Calculated properties

Within vdW-DF2, Heusler Ni<sub>2</sub>ZrAl is found to have a mean atomic volume of 15.2 A^3/atom. Within LDA, fluorite-type PbF<sub>2</sub> is found to have a bulk modulus B of 88 GPa. Experiment gives it a bulk modulus of 63 GPa (at 296 K, from adiabatic elastic data). paraelectric SbSI was studied in PBE+D3, Reuss's bound, as under hydrostatic pressure, where its bulk modulus B equals 21 GPa. orthorhombic LuFeO3 in Pnma was studied in GGA-PBEsol, where its ΔH<sub>f</sub> equals -2.44 eV per atom.